We ran DFT-PBE on Li<sub>5</sub>InP (P4/mmm) and found that its volume is 17.7 Å3/atom.
We ran DFT-PBEsol on TiCo<sub>6</sub>Ge<sub>6</sub> (P6/mmm) (-2% equibiaxial strain in (11-20)) and found that its volume is 12.2 Å3/atom.
We ran DFT-PBEsol on Ta<sub>3</sub>Al<sub>3</sub>C<sub>5</sub> (P6<sub>3</sub>/mmc) (at 20 GPa) and found that its volume is 10.3 Å3/atom.
We ran DFT-PBEsol on a sheet of SnCl2 and found that its average in-plane Young's modulus Y<sub>2D</sub> is 15.79 N/m.
We ran DFT-PBEsol on ZnN<sub>2</sub>H<sub>4</sub>Se (P2<sub>1</sub>) and found that its average electron effective mass is 0.47 m_0.
We ran GFN1-xTB (tight binding) on ordered Si<sub>2.5</sub>Ge<sub>0.5</sub>C<sub>2</sub> (P3m1) (at 8 GPa) and found that its volume is 12.8 Å3/atom.
We ran DFT-PBE on V<sub>2</sub>PAsS<sub>6</sub> (Cm) (remark: doubtful: it includes the strain energy of another functional's geometry) and found that its formation energy per atom is -0.52 eV/atom.
When ordered Mg<sub>0.5</sub>Cd<sub>0.5</sub>Ga<sub>2</sub>O<sub>4</sub> (F-43m) is calculated with DFT (LDA), the compression modulus is 183 GPa.
When Rb<sub>2</sub>V<sub>2</sub>O<sub>5</sub>F<sub>2</sub> (C2/c) is calculated with PBE+U, the unit-cell edge length a is 14.03 angstrom, the b is 8.051 angstrom, the lattice parameter c is 7.836 angstrom and the interaxial angle β in the conventional cell is 90.20 degrees.
When Hf<sub>5</sub>CN<sub>4</sub> (R-3m) is calculated with revPBE, the near-Fermi-level density of states (DOS, window half-width ≈ 0.2 eV) is 0.305 states/eV per atom.
When ordered Ga<sub>0.75</sub>In<sub>0.25</sub>Sb (Cm) is calculated with DFT-PBE, the density ρ is 5.332 g/cm³, the average distance from each atom to its closest neighbor is 2.712 angstrom, the unit-cell edge length a is 16.58 angstrom, the b is 4.453 angstrom, the lattice parameter c is 7.722 angstrom and the interaxial angle β in the conventional cell is 117.6 degrees.
When tetragonal WO3 (P4/ncc) is calculated with HSE06@PBE, the calculated bandgap is 2.81 eV. In experiments on WO3 (P21/c), the band gap is 2.7 eV.
When BiSbSTe2 (R3m) (+2.4% biaxial strain in the (0001) plane) is calculated with PBE+D3(BJ), the volume is 30.0 Å3/atom.
When SnCSi2O8 (C2) is calculated with DFT-PBE, the calculated direct gap E<sub>g</sub>,dir is 2.925 eV.
When LiAg<sub>3</sub>Al<sub>4</sub>O<sub>8</sub> (C2) is calculated with MACE-MPA-0 (machine-learned potential), the lowest zone-center optical phonon frequency (negative if imaginary) is 30.31 cm-1.
When TaPt4S10 (C2/m) (-3% biaxial strain in the (100) plane, other dimensions held) is calculated with PBE+D3(BJ), the average distance from each atom to its closest neighbor is 2.382 angstrom, the minimum first-shell coordination distance d<sub>min</sub> of S is 2.360 angstrom and the d<sub>max</sub> from S to its first coordination shell is 2.469 angstrom.
When an isolated sheet of Ga<sub>2</sub>Se<sub>2</sub>Te (at the lattice parameters of Sb<sub>2</sub>Se<sub>2</sub>Te) is calculated with DFT-PBE (remark: doubtful), the near-Fermi-level density of states (DOS, window half-width ≈ 0.2 eV) is 0.497 states/eV per atom.
When NbSeTe (P3m1) is calculated with PBE+D3(BJ), the unit-cell edge length a is 3.522 angstrom, the lattice parameter c is 25.64 angstrom, the density ρ is 7.222 g/cm³, the average distance from each atom to its closest neighbor is 2.675 angstrom, the minimum first-shell coordination distance d<sub>min</sub> of Se is 2.597 angstrom and the d<sub>max</sub> from Se to its first coordination shell is 2.624 angstrom.
When WRuN (P4/nmm) (uniaxial strain ε = +2.4% along [100]) is calculated with DFT-PBEsol, the volume is 11.5 Å3/atom.
We ran DFT-PBE on ordered Ge<sub>0.5</sub>Si<sub>0.5</sub>O<sub>2</sub> (F-43m) (remark: doubtful: it includes the strain energy of another functional's geometry) and found that its formation energy per atom is -2.00 eV/atom.
We ran MACE-MPA-0 (machine-learned potential) on cobalt pentlandite (Co<sub>9</sub>S<sub>8</sub>) (-1.5% equibiaxial strain in (110)) and found that its volume is 13.6 Å3/atom. In the lab, unstrained Co9S8 (Fm-3m) shows a volume of 14.39 Å³/atom (diffraction).
When K<sub>4</sub>Co<sub>3</sub>O<sub>5</sub> (P-1) is calculated with PBE+U, the maximum local spin moment is 2.600 μ_B.
We ran PBE+D3(BJ) on ZrTe2 (P-3m1) (at 4 GPa) and found that its unit-cell edge length a is 3.762 angstrom, its lattice parameter c is 6.366 angstrom, its density ρ is 7.375 g/cm³, its average distance from each atom to its closest neighbor is 2.852 angstrom, its minimum first-shell coordination distance d<sub>min</sub> of Zr is 2.852 angstrom and its d<sub>max</sub> from Zr to its first coordination shell is 2.852 angstrom. As measured, ZrTe2 (P-3m1) at ambient pressure has a density of 6.38 g/cm³. As measured, ZrTe2 (octahedral coordination, P-3m1) at ambient pressure has a = 3.95, c = 6.63 Å.
When Cd2PI (R3m) is calculated with PBE0, the calculated direct gap E<sub>g</sub>,dir is 1.466 eV.
We ran DFT-PBE on PdIn (Pm-3m) and found that its volume is 18.0 Å3/atom.
When BaAl<sub>2</sub>TiO<sub>6</sub> (R32) is calculated with DFT-PBEsol, the hole effective mass m<sub>h</sub>* harmonically averaged over directions is 0.966 m_0.
When ordered In<sub>0.25</sub>Ga<sub>0.75</sub>Se<sub>0.5</sub>S<sub>0.5</sub> (P3m1) (-2.25% equibiaxial strain in (0001)) is calculated with optB88-vdW, the volume is 24.7 Å3/atom.
When ordered Ba<sub>0.5</sub>Sr<sub>0.5</sub>HfO<sub>3</sub> (P4/mmm) is calculated with DFT (LDA) (remark: doubtful), the hole effective mass m<sub>h</sub>* harmonically averaged over directions is 1.191 m_0.
We ran DFT (r2SCAN) on Pb<sub>3</sub>Si<sub>5</sub> (Pmm2) ((001) plane strained biaxially by +2%, remaining dimensions unchanged) and found that its average distance from each atom to its closest neighbor is 2.537 angstrom, its minimum first-shell coordination distance d<sub>min</sub> of Si is 2.434 angstrom and its d<sub>max</sub> from Si to its first coordination shell is 2.701 angstrom.
We ran DFT-PBEsol on TiCrC<sub>2</sub> (R-3m) and found that its formation energy per atom is -0.44 eV/atom.
When wurtzite InP (-3% equibiaxial strain in (11-20)) is calculated with PBE+rVV10L, the calculated bandgap is 0.67 eV. As measured, InP (P63mc) has a band gap of 1.42 eV (nanostructure, 300 K, photoluminescence).
We ran DFT-PBEsol on YRu<sub>3</sub>Si<sub>2</sub> (P6/mmm) and found that its volume is 15.7 Å3/atom.